| crystal | symmetry | case | theory | remark | result | lab value |
|---|---|---|---|---|---|---|
| B2NP(11-20) slab | R3m, #160 | 4.4 Å slab | DFT-LDA | doubtful: it includes the strain energy of another functional's geometry | surface energy 1.31 J/m2 | - |
| NbP | I41md | (110) surface, 7.0 Å film | DFT (PBEsol) | - | mean distance to the nearest neighbour 2.448 Å; distance between the film's outermost nuclei 5.967 Å; shortest distance between two atoms 2.376 Å | - |
| Cd2Al3CrS8 | R-3m, #166 | neutral N(i) center, 28-atom host supercell | DFT (PBE) | - | calculated widest gap near the Fermi level 0.731 eV; calculated gap between filled and empty levels 0.731 eV | - |
| NiCuAl | P3m1, #156 | - | RPBE | - | density of states within about 0.4 eV of the Fermi level 0.605 states/eV per atom | - |
| In4Sn3Pb | I-42m, #121 | - | DFT (PBEsol) | - | lattice constant a 8.289 Å; lattice constant c 6.316 Å | - |
| stannous oxide (SnO) | - | In(Sn) center in a sheet, 12.5% In doping | DFT (PBEsol) | doubtful: the average over energy may be far from the value at the Fermi level itself, and can even change the other way | density of states within about 0.4 eV of the Fermi level 0.182 states/eV per atom | - |
| HfZr2N3 | Immm | - | DFT (PBEsol) | - | density of states within about 0.4 eV of the Fermi level 0.318 states/eV per atom | - |
| Sn2S3Te | Ima2 | Sb substituting for Sn (next to 4 S and 2 Te), 1 in 8 | HSE06 hybrid DFT | doubtful: the step to a band edge, which was taken from another method's bands, may not hold here | calculated gap between filled and empty levels 0.000 eV | - |
| orthorhombic CaCl2 | Pnnm | (001) surface, 8.2 Å film | rSCAN | doubtful: it includes the strain energy of another functional's geometry | surface energy 0.42 J/m2 | - |
| BaSrH3NO6 | P-6, #174 | - | r2SCAN meta-GGA | - | mean electron effective mass 2.96 m_e | - |
| InAl2GaS6 | R3, #146 | - | r2SCANh | - | calculated widest gap near the Fermi level 2.944 eV; calculated gap between filled and empty levels 2.944 eV | - |
| Sc3In2N5 | Immm | - | PET-OMAD-S (machine-learned potential) | - | lowest optical phonon at the zone centre (negative if imaginary) 111.0 cm⁻¹ | - |
| SiGe | P63mc | - | r2SCAN meta-GGA | - | volume 21.3 Å³/atom | - |
| half-Heusler TiPtSn | F-43m | neutral Pt-on-Sn antisite, 24-atom cell, from the pure elements | DFT (PBEsol) | - | formation energy 2.51 eV | - |
| BN | P-6m2 | sheet, 3 layers | DFT-LDA | - | ionization energy 6.12 eV | - |
| BaAl5O9 | P63/mmc | S substituting for O (site 1 of 3), 1 in 18 | DFT (PBE) | doubtful | density of states within about 0.4 eV of the Fermi level 0.362 states/eV per atom | - |
| tantala (Ta2O5) | Pmmn, #59 | N(O) center (site 2 of 3), 5% N doping | DFT (PBEsol) | - | net spin moment of the cell 1 μB; largest spin moment on one atom 0.506 μB | - |
| CaMnBi2(100) slab | P4/nmm, #129 | 9.1 Å slab | DFT-LDA | not the ground state; doubtful: it includes the strain energy of another functional's geometry | surface energy 0.63 J/m2 | - |
| Al4C2Si | R-3m, #166 | - | PET-OMAD-S (machine-learned potential) | - | formation energy 0.02 eV/atom | - |
| In6SbAs4P | Cm, #8 | - | DFT (PBEsol) | - | volume 28.7 Å³/atom | - |
| GeC3Si6 | Cm, #8 | neutral V(Si) center (site 6 of 6), 30-atom cell, chemical potentials of the pure elements | PBE+D3 | doubtful: it includes the strain energy of another functional's geometry | formation energy 1.29 eV | - |
| KLiBi2O6 | R3 | neutral Li interstitial, 30-atom cell, from the pure elements | PET-OMat-S (machine-learned potential) | - | formation energy -3.24 eV | - |
| Ti3MoAl2N2 | P3m1, #156 | neutral V(Mo) center, 32-atom host supercell | DFT (PBE) | - | mean outward shift of the defect site's first shell of neighbours -0.033 Å; largest shift of a host atom 0.074 Å | - |
| CdZnCl2Br2 | Cm, #8 | - | PET-OMAD-S+D3(BJ) (machine-learned potential) | - | volume 23.4 Å³/atom | - |
| IrCuAl2(110) slab | Cmme, #67 | 10.8 Å slab | DFT (PBE) | - | surface energy 1.57 J/m2 | - |
| SnPt3S4Se4 | P2/m, #10 | - | rVV10 | - | lattice constant a 6.476 Å; lattice constant b 3.740 Å; lattice constant c 10.72 Å | - |
| InAu2Bi(11-20) slab | P-6m2, #187 | 8.8 Å slab | DFT (PBEsol) | - | surface energy 0.70 J/m2 | - |
| In2SSe2 | - | sheet | vdW-DF-cx | - | calculated widest gap near the Fermi level 0.932 eV; calculated gap between filled and empty levels 0.932 eV | - |
| zinc metastannate (ZnSnO3) | C2/m, #12 | (001) slab, 11.6 Å slab | DFT (PBE) | - | calculated band gap 1.71 eV | bulk ZnSnO3 (R-3): optical gap = 3.7 eV (at an unstated temperature, by optical absorption) |
| InGaSeTe | R3m, #160 | 2D sheet, 2 monolayers | PBE+D3(BJ) | doubtful | electron affinity 4.53 eV | - |
| NaGa4 | - | (100) surface slab, around 8 Å in thickness | r2SCAN meta-GGA | doubtful | density of states within about 0.2 eV of the Fermi level 0.367 states/eV per atom | - |
| Fe2Se3O9 | P63/m, #176 | - | DFT (PBEsol) | not the ground state | lattice constant a 7.916 Å; lattice constant c 7.317 Å | a = 7.872, c = 7.326 Å (293 K, diffraction) |